With anisotropic Eliashberg theory in r²SCAN, we obtain for the niobium aluminum boride NbAlB₄ (P6/mmm) (spin-orbit: if heavy) an anisotropic Eliashberg T_c (r2SCAN, with any spin-orbit correction) of 0.0 K.
Calculations on ZrPtBe intermetallic (Pnma) with r2SCAN meta-GGA yield a bulk modulus of 169 GPa.
Calculations on Zr3Al3N (Fd-3m) with r2SCAN meta-GGA yield a shear modulus of 95 GPa and a modulus of elasticity of 233 GPa.
Calculations on LN-type zinc metatitanate with r2SCAN meta-GGA yield a density of 5.22 g/cm3, a decomposition energy ΔE_d (compound minus competing phases) of 35 meV/atom and an atomization energy per atom of 5.56 eV/atom. Measurements on ZnTiO3 (R-3) find a density of 5.16 g/cm³.
With r2SCAN meta-GGA, we obtain for a (103)-oriented surface of SrAg₂Sn₂ intermetallic (I4/mmm) a surface energy of 0.60 J/m².
Calculations on Ni2InAs (Pmmn) (spin-orbit: if heavy) with phonons alone in r²SCAN, at 300 K yield a phonon contribution to the electrical resistivity at 300 K of 16.49 uOhm cm and an electron λ_mfp (300 K, r2SCAN, any SOC correction applied) of 7.1 nm.
With HSE06 hybrid DFT, we obtain for Ca₆CBi₂ (P3̄m1) a theoretical direct gap E_g^dir of 0.11 eV.
Calculations on SiC (P63/mmc) with r²SCANh (remark: without LO-TO splitting) yield a maximum zone-center phonon frequency (no LO-TO splitting) of 908 cm⁻¹. Experimentally, SiC (3-layer polytype, F-43m) has a highest zone-centre phonon of 795 cm⁻¹ (Raman).
With GGA-PBEsol, we obtain for TaNbO₃F₃ (R3m) a magnetic moment per atom of 0.00 μB per atom.
With r2SCAN meta-GGA, we obtain for a (010)-oriented surface of cesium bismuth vanadium oxide Cs₃Bi₂V₃O₁₂ (Cc) a surface energy of 0.29 J/m².
With r²SCAN+rVV10, we obtain for BiSbSe₃S (Cm) a ΔH_f of -0.30 eV/atom.
Calculations on the calcium lanthanum niobium oxide Ca₂La₃Nb₃O₁₄ (P1) with HSE06 hybrid DFT yield a theoretical direct gap E_g^dir of 4.82 eV.
With r²SCANh, we obtain for CdZn₂TeI₂Br₂ (I4̄m2) a volume of 35.0 Å³/atom.
Calculations on Y₂Cu₃Zn₁₄ intermetallic (R3̄m) with r2SCAN meta-GGA yield a ΔH_f of -0.30 eV/atom.
With HSE06 hybrid DFT, we obtain for HgCdAs4 (F222) a theoretical band gap of 0.22 eV.
With Boltzmann equation in PET-MAD, on a structure that the potential relaxed and DFT didn't, we obtain for ZnGeN₂ (zinc germanium dinitride) (P4̄m2) (temperature: 300) an average κ_L at 300 K (MLIP, BTE) of 71.84 W/mK, a κ_L along the highest-κ_L direction (BTE, MLIP, 300 K) of 75.82 W/mK, a κ_L along the lowest-κ direction at 300 K (MLIP, BTE) of 63.90 W/mK, a κ_L anisotropy (max/min) at 300 K from the phonon BTE with an ML potential of 1.19, an average isotopically pure lattice thermal conductivity at 300 K (BTE, machine-learning potential) of 85.65 W/mK and an average phonon linewidth-to-frequency ratio at 300 K from the Boltzmann transport equation with a machine-learned interatomic potential of 0.40 %.
With r²SCAN+U, we obtain for CaV₂O₆ (calcium metavanadate) (Cmme) a density of 2.84 g/cm3.
Calculations on a (0001)-oriented surface of thallium lead bismuth selenide TlPb₂BiSe₄ (R3̄m) with r²SCAN+rVV10 yield an ionization potential (IP) of 4.41 eV.
With r²SCAN+rVV10, we obtain for a (101̄4)-oriented surface of strontium gallium germanide Sr₄Ga₈Ge₁₅ (R3) (remark: perhaps lowered by a distortion) a surface energy of 0.98 J/m².
Calculations on CuBe2AlTe4 (I-42m) with DD-RSH-CAM with spin-orbit coupling yield a theoretical band gap of 2.34 eV.
With r2SCAN meta-GGA, we obtain for a (101̄0)-oriented surface of LiLa₂Mg₁₆ intermetallic (R3m) a surface energy of 0.86 J/m².
With r²SCAN+rVV10, we obtain for MgCdSb4 (F222) (temperature: 300) a κ_L along c at 300 K (r2SCAN-BTE) of 2.93 W/mK.
With r2SCAN meta-GGA, we obtain for ordered BaHf₀.₈₇₅Ti₀.₁₂₅O₃ (Pm3̄m) a ΔH_f of -3.62 eV/atom.
Calculations on the bismuth cadmium iodide BiCdI₂ (P3̄m1) with r²SCAN+rVV10 yield a theoretical band gap of 0.19 eV.
With r2SCAN meta-GGA, we obtain for Re₃Mn intermetallic (P6₃/mmc) a ΔE = E(FM) − E(lowest order, noncollinear included) of 46 meV per magnetic atom.
Calculations on the potassium tin niobium oxide K₂SnNb₃O₉ (Pmm2) with r²SCAN, from the Fermi surface yield a mean plasma energy ħω_p of 2.27 eV.
With vdW-DF3-opt2, we obtain for Ti2C (R-3m) a density of 4.61 g/cm3, a decomposition energy ΔE_d (compound minus competing phases) of 19 meV/atom and a total DOS at the Fermi energy of 0.65 per eV per atom.
Calculations on the bismuth gallium oxide Bi₇Ga₂O₁₁ (Cc) with r²SCAN, from the optical spectrum yield a Drude plasma frequency of 2.33 eV.
With r2SCAN meta-GGA, we obtain for the molybdenum technetium silicide Mo₃Tc₂Si₃ (P6₃/mcm) a shear modulus of 125 GPa and a modulus of elasticity of 324 GPa.
Calculations on Rb4NbInP4 (I222) with r2SCAN meta-GGA yield a ΔH_f of -0.63 eV/atom.
With r2SCAN meta-GGA, we obtain for GdAu3O6 (P-3m1) a density of 9.72 g/cm3, a decomposition energy ΔE_d (compound minus competing phases) of -18 meV/atom and an atomization energy per atom of 4.24 eV/atom.
With r²SCAN with spin-orbit coupling, we obtain for Bi₂Te₃ (dibismuth tritelluride) (P6₃/mmc) an E_inv (r2SCAN, negative for inverted bands) of -0.70 eV.